First-principles data

[r²SCAN+rVV10] bixbyite In2O3 (space group Ia-3), no spin: theoretical energy gap = 1.6 eV [measured: In2O3 (Ia-3): band gap = 2.61 eV]
[r²SCAN+rVV10] Mn3V4LiNa8H24 (100) surface (space group Pm-3m, #221): surface energy = 0.6 J m-2
[r²SCAN+rVV10] Sc7Zr2S11 (space group C2/m): mass density = 3.73 g/cm³, decomposition energy ΔE_d (compound minus competing phases) = 17 meV atom⁻¹, cohesive energy (E_coh) = 5.92 eV per atom, electronic density of states at the Fermi level N(E_F) = 0.35 per eV per atom
[r²SCAN+U+rVV10] SnCrSeO4 (space group P1, #1): net spin moment = 0.0 μ_B/atom
[r²SCAN] SiNI (space group Pca2_1, #29): mass density = 4.32 g/cm³, decomposition energy ΔE_d (compound minus competing phases) = 97 meV atom⁻¹, cohesive energy (E_coh) = 4.40 eV per atom
[r²SCAN+rVV10] GeSi2Se6 (space group P2_1/c, #14): volume per atom = 27 A^3/atom
[G0W0 with spin-orbit coupling] SbO2 (space group R3m): theoretical energy gap = 3.4 eV [measured: SbO2 (Pna21): band gap = 3.26 eV (powder, UV-vis absorption at room temperature)]
[r²SCAN] Berthollet's salt (KClO3) (space group P3m1, #156): volume per atom = 17 A^3/atom [measured: KClO3 (P21/m): volume = 17.05 Å³/atom (diffraction)]
[r²SCAN+rVV10] CrO2 (space group Pmmn): volume per atom = 10 A^3/atom [measured: CrO2 (P42/mnm): volume = 9.50 Å³/atom (diffraction)]
[GGA-PBEsol] Zn2PdCo (space group Fm-3m, #225): mass density = 9.81 g/cm³, electronic density of states at the Fermi level N(E_F) = 0.48 per eV per atom
[r²SCAN] Al2Cu8O7 (space group R-3m, #166), treated as non-magnetic: mass density = 5.93 g/cm³, cohesive energy (E_coh) = 4.68 eV per atom
[r²SCAN] KGd4H3Br8 (space group Pmm2) (remark: the magnetic order is undecided): maximum on-site magnetic moment = 6.93 μ_B, magnetisation μ_0M = 0.00 T, energy advantage of parallel spin alignment over the best alternative arrangement = -23 meV per magnetic atom